1. Au4C3 (R-3m), at 5 GPa: PET-OMat-S (machine-learned potential) volume 14.3 Å3/atom
2. AgCo2 (P-3m1): PET-OMat-S (machine-learned potential) (remark: without LO-TO splitting) highest Γ-point phonon frequency 278 1/cm
3. Sm2TiAlO6 (P4/mmm): PBE volume 11.4 Å3/atom
4. Li2FeTe2 (P-4m2): SevenNet-l3i5 (machine-learned potential) (remark: not the ground state) volume 25.7 Å3/atom
5. YLuO3 (R3c): MACE-MPA-0 (machine-learned potential) volume 14.2 Å3/atom
6. InN, (0001) plane strained biaxially by +1.5%: GFN1-xTB (tight binding) (remark: without LO-TO splitting) highest Γ-point phonon frequency 423 1/cm; vs experimental value: InN (F-43m): highest zone-centre phonon 457 cm⁻¹ (film, Raman scattering)
7. double perovskite Cs2NaBiI6, (111) plane strained biaxially by +0.75%: PBE volume 49.4 Å3/atom
8. WSiC2 (P3m1), P3m1-ordered, unlike-pair fraction 25%: PBEsol average DOS within approximately ±0.4 eV of the Fermi level 0.336 states/eV per atom, total energy with respect to the P63mc-ordered phase -92.23 meV atom⁻¹
9. AgCuSn2 (P-6m2): TPSS average DOS within approximately ±0.2 eV of the Fermi level 0.381 states/eV per atom
10. ZrTiTaN3 (P3m1): PET-OMat-S (machine-learned potential) volume 10.8 Å3/atom
11. SnPbBr4 (P2/m), sheared by +3.6% between the [010] and [001] axes: SCAN harmonic mean of the directional hole effective masses 0.961 m_0
12. In2GaAlO6 (P-6m2): PBEsol lowest q = 0 optical phonon frequency ν_opt (minus sign if imaginary) 87.40 1/cm, mean electronic dielectric constant ε_∞ 4.231, static refractive index n(0) averaged over directions 2.057, birefringence (n_e − n_o) -0.022
13. rutile GeO2, -0.8% [100] uniaxial strain: rigid-ion Morse (force field) lowest q = 0 optical phonon frequency ν_opt (minus sign if imaginary) 217.6 1/cm
14. LaScTa2O8 (Cm): r²SCAN harmonic mean of the directional hole effective masses 4.204 m_0
15. PtAg3CuAl3 (P4mm), in the PtNi3CuAl3 lattice: r²SCAN average DOS within approximately ±0.2 eV of the Fermi level 0.196 states/eV per atom
16. Ba2LaNbO6 (C2/m), (001) plane strained biaxially by -2.4%: PBE calculated smallest direct gap 3.188 eV
17. NiSBr, sheet, +3% uniaxial strain along a shortest lattice vector: LDA average DOS within approximately ±0.2 eV of the Fermi level 0.652 states/eV per atom, strain energy per atom 5.682 meV atom⁻¹, σ_2D (uniaxial, tensile positive) 2.506 N/m
18. BaV2P4O14 (P-1): PBE+U total magnetic moment per atom 0.19 μB/atom
19. MoReS2Se2 (P-6m2): PBE+D3(BJ) volume 18.6 Å3/atom
20. ordered Hg0.75Zn0.25Te (P-4m2): LDA lattice constant a 4.477 angstrom, lattice constant c 12.73 angstrom, volumetric mass density 7.662 g/cm³, mean NN distance 2.728 angstrom, d_min(Zn–first shell) 2.636 angstrom, d_max from Zn to its first coordination shell 2.636 angstrom
21. PdP2 (C2/c), (001) plane strained biaxially by +1%: PET-OMat-S (machine-learned potential) (remark: without LO-TO splitting) highest Γ-point phonon frequency 438 1/cm
22. KCoF3 (P4/mmm): AM05 volume 13.4 Å3/atom; vs experimental value: KCoF3 (Pm-3m): volume 13.49 Å³/atom (diffraction)
23. LaPtSn (F-43m): PBEsol formation energy from the elements -0.92 eV atom⁻¹
24. ordered Cd0.2Zn0.8S (I-4m2): Stillinger-Weber (force field) Voigt–Reuss–Hill shear modulus 26.15 GPa, aggregate Young's modulus Y (VRH) 70.30 GPa, C11 120.8 GPa, C12 49.03 GPa, C13 58.07 GPa, C33 104.1 GPa